DFT (PBEsol) run on K4CuAgP2 [C2/m, #12], +1% biaxial strain in the (100) plane finished: theoretical energy gap = 1.12 eV
PET-OMat-S (machine-learned potential) run on CsCl-type CoAl, -1% biaxial strain in the (001) plane finished: minimum optical phonon frequency ω_min at the Γ point (imaginary modes negative) = 330.7 1/cm
DFT (r2SCAN) run on CeCdCuO4 [I4mm] finished: mean atomic volume = 12.5 Å3/atom
EAM (force field) run on WMoCuAl5 [P4/mmm, #123] finished: second-order elastic constant C44 = 42.34 GPa
SCAN run on L12 Ni3Fe [Pm-3m, #221] finished: mean atomic volume = 10.7 Å3/atom [expt.: volume 11.14 Å³/atom (diffraction)]
HSE06@PBE run on tetragonal PtS, +2% biaxial strain in the (001) plane finished: theoretical energy gap = 1.69 eV [expt.: unstrained PtS (P42/mmc): optical gap 1.4 eV (at an unstated temperature, by diffuse reflectance)]
DFT (PBEsol) run on Li2Cu2TeO6 [C2/m, #12] finished: maximum site-projected spin moment = 0.546 μ_B
DFT (PBEsol) run on CrCl3, freestanding sheet, +3% biaxial strain in its plane finished: average nearest-neighbour interatomic distance = 2.342 Å, out-of-plane distance between the outermost atoms = 2.597 Å, minimum distance from Cl to its nearest neighbors = 2.342 Å, distance from chlorine to the furthest atom in its first coordination sphere = 2.342 Å
DFT (PBEsol) run on BaSrTi2O6 [Amm2, #38], +2.4% shear strain between [010] and [001] finished: theoretical Eg (direct) = 2.411 eV [expt.: BaSrTi2O6 (alloy, Pm-3m): smallest direct gap 3.96 eV (film, optical transmittance)]
MACE-MPA-0 (machine-learned potential) run on ScPdSn [F-43m, #216] finished: formation energy = -0.84 eV atom⁻¹
BLYP run on Na2VF6 [C2/m, #12] (remark: doubtful: it includes the strain energy of another functional's geometry) finished: energy per atom referenced to the P-3m1 structure = -31.32 meV atom⁻¹
PET-OMat-S+D3(BJ) (machine-learned potential) run on ZrSSe [P-3m1, #164] finished: second-order elastic constant C44 = 15.47 GPa